DFT results

Compound, Symmetry, Case, Functional, Cell volume per atom [Å3/atom], measured
monoclinic sodium hydroxide, "P2_1/m, No. 11", -2% uniaxial strain along [100], DFT-PBE, 11.1, unstrained NaOH (P21/m): volume 10.98 Å³/atom (diffraction)
fcc copper, -, -, DFT (LDA), 10.9, volume 11.81 Å³/atom (diffraction)
tetragonal PdPt2Co9, "P4/mmm, No. 123", -, DFT-PBE, 12.2, -
rhombohedral HfCdZnGeO6, "R3, No. 146", +0.75% biaxial strain in the (0001) plane, DFT-PBE, 11.5, -
γ-trilithium arsenate, "Pnma, No. 62", -, DFT-PBE, 11.1, -
NiAs-type palladium antimonide, -, started as P63/mmc, RPBE, 21.7, volume 20.10 Å³/atom (diffraction)
cubic SnAgEr, "F-43m, No. 216", -, SevenNet-0 (machine-learned potential), 25.3, -
orthorhombic MoTi3CN, "Imm2, No. 44", -1.5% uniaxial strain along [010], CHGNet 0.3.0 (machine-learned potential), 12.6, -
ThCr2Si2-type BaRh2As2, I4/mmm, -, DFT-PBEsol, 20.9, -
PbSnHfRuO6, F-43m, -, DFT-PBEsol, 12.8, -
orthorhombic Sn8PtPd, "C222, No. 21", +1.5% uniaxial strain along [100], DFT-r2SCAN, 24.2, -
rhombohedral SnHfO4, "R-3m, No. 166", at 2.5 GPa, DFT-PBEsol, 10.7, -
monoclinic AlGaIn6N8, "Pm, No. 6", -1% biaxial strain in the (001) plane, DFT-PBE, 14.6, -
monoclinic Sn2Ni3Au2, "Cm, No. 8", -0.8% uniaxial strain along [010], DFT-PBE, 17.0, -
orthorhombic NiCoGe2, "Pmn2_1, No. 31", -, DFT-PBEsol, 12.9, -
tetragonal B2PAs, "P-4m2, No. 115", -, PBEsol+D3(BJ), 12.3, -
body-centered cubic strontium, -, -, DFT-PBE, 53.6, Sr (Fm-3m): volume 56.32 Å³/atom (diffraction)
tetragonal Sn2CoEu2O7, "P-42_1m, No. 113", -, PBE+U, 17.1, -
cubic Mg4NaRb3F12, "Im-3m, No. 229", +2.25% biaxial strain in the (111) plane, DFT-PBE, 14.1, -
tetragonal AlGaScN3, "I4mm, No. 107", -1% biaxial strain in the (001) plane, MS2, 9.7, -
W3SnSe6Te2, P-6m2, -, rev-vdW-DF2, 23.0, -
monoclinic CSi2N4, "P2_1/m, No. 11", -, GFN1-xTB (tight binding), 9.4, -
monoclinic hafnia, -, -, MACE-MPA-0 (machine-learned potential), 11.8, volume 11.53 Å³/atom (diffraction)
trigonal In2B5AlN8, "P3m1, No. 156", +1% biaxial strain in the (0001) plane, MACE-MPA-0 (machine-learned potential), 8.7, -